DFT results

Calculations on Ba8Zn4TaW3O24 (space group Pm-3m) with r²SCAN yield a mean atomic volume of 13.5 A^3/atom. Calculations on CaMgO₆PbTe (space group No. 4) with r2SCAN+rVV10 yield a mean atomic volume of 12.2 A^3/atom. With r²SCAN, we obtain for LiNa₅O₁₀S₂ (space group No. 107) a mean atomic volume of 12.3 A^3/atom. With r²SCAN, we obtain for Hg₂Ni₂O₇ (space group No. 227) a mean atomic volume of 10.7 A^3/atom. With r2SCAN+rVV10, we obtain for MoNa₂O₄ (space group No. 62) a mean atomic volume of 14.9 A^3/atom. Measurements on MoNa2O4 (Fd-3m) find a volume of 13.50 Å³/atom (298 K, diffraction). Calculations on N₆Ti₃Zr₂ (space group No. 65) with r²SCAN yield a mean atomic volume of 11.2 A^3/atom. Calculations on B₁₆Cu₁₅HSSe₃₁ (space group No. 1) with r2SCANh yield a mean atomic volume of 16.7 A^3/atom. Calculations on Hg₃PtSrTe (space group No. 63) with r²SCAN yield a mean atomic volume of 27.4 A^3/atom.